Calculated properties

* MgSnN₂ (P3m1), (11-20)-oriented surface, 5.2 Å thick film: HSE03 calculated smallest direct gap 0.881 eV [experiment: bulk MgSnN2 (alloy, Fm-3m): band gap = 2.3 eV]
* ilmenite-type NaNbO₃, (10-11)-oriented surface, 4.5 Å thick film: HSE06+D3(BJ) calculated smallest direct gap 5.490 eV [experiment: bulk NaNbO3 (Pbcm): smallest direct gap = 4.45 eV (295 K, spectroscopic ellipsometry)]